Simulation summary

rhombohedral NiCuAl₂ (R3m, No. 160) by PBEsol → electronic density of states near the Fermi level (within about 0.2 eV) 0.460 states/eV per atom, G_VRH 54.35 GPa, E_Hill 142.4 GPa, elastic tensor component C11 181.4 GPa, elastic tensor component C12 94.22 GPa, elastic tensor component C13 80.23 GPa
tetragonal ordered Cd₀.₅Hg₀.₅Se (P4̄m2, No. 115) by LDA → volume 27.8 Å3/atom
CsAu3S2 (P-3m1) by PBEsol → effective mass of electrons 0.35 m₀
cubic zinc(II) oxide (F4̄3m, No. 216) by PBE0@PBE → calculated bandgap 3.16 eV; vs measured: band gap = 3.27 eV (zinc blende)
HfBr2 (Fm-3m) by MACE-MPA-0 (machine-learned potential) → volume 24.1 Å3/atom
LuAsO4 (I41/amd) by PET-OMAD-S (machine-learned potential) (remark: without LO-TO splitting) → highest optical phonon frequency at Γ 831 cm-1; vs measured: highest zone-centre phonon = 905 cm⁻¹ (polarised Raman)
B2 rhodium aluminide (Pm3̄m, No. 221) by PBEsol → unit-cell edge length a 2.972 angstrom, mass density 8.215 g/cm³, nearest-neighbor distance averaged over all atoms 2.574 angstrom, shortest Rh–X distance (X in the first shell) 2.574 angstrom, maximum first-shell bond length around rhodium 2.574 angstrom; vs measured: a = 2.98 Å (CsCl type), density = 8.1 g/cm³ (X-ray)
cubic TiAu₂Al (Fm3̄m, No. 225), on the lattice of ScAu2Al by MS2 → electronic density of states near the Fermi level (within about 0.2 eV) 0.463 states/eV per atom